With PBEsol, we obtain for a neutral Ta vacancy (site 2 of 3) in Ta7Nb9 in Pm-3m (32-atom cell) a near-Fermi-level density of states (DOS, window half-width ≈ 0.4 eV) of 1.208 states/eV per atom.
With r²SCAN, we obtain for Sn₄Ge₄TeSSe₆ in Pm, no. 6 an enthalpy of formation of -0.26 eV/atom.
Calculations on neutral interstitial oxygen (Oᵢ) in LuAlNb₂O₈ in P1, no. 1 (36-atom cell) with HSE06 yield a maximum host-atom displacement Δr_max of 0.746 Å.
With PBEsol, we obtain for Ca₂Zn₃Ga₄Al in P4̄m2, no. 115 (remark: doubtful) a near-Fermi-level density of states (DOS, window half-width ≈ 0.4 eV) of 0.286 states/eV per atom.
Calculations on Sc₃GaO in P6₃/mmc, no. 194 with PBEsol yield a bulk modulus B_0 of 98 GPa.
Calculations on CaPbSn2Te3S in C2/m with r²SCAN yield a density of 5.922 g/cm³, an average nearest-neighbor distance ⟨d_NN⟩ of 3.133 Å, an a-axis lattice constant of 15.47 Å, a lattice constant b of 8.927 Å, a lattice constant c of 8.943 Å and a lattice angle β of the conventional cell of 125.3 deg.
Calculations on Ta₂WMo in P4mm, no. 99 with EAM (force field) yield a G_VRH of 95.90 GPa, a Hill-averaged Young's modulus of 252.9 GPa, an elastic stiffness constant C11 of 333.1 GPa, an elastic stiffness constant C12 of 179.1 GPa, an elastic stiffness constant C13 of 179.9 GPa and an elastic stiffness constant C33 of 345.8 GPa.
Calculations on C40 TiSi2 in P6222 with PBEsol yield a cell volume per atom of 13.8 Å^3/atom. As measured, TiSi2 (Fddd) has a volume of 14.14 Å³/atom (diffraction).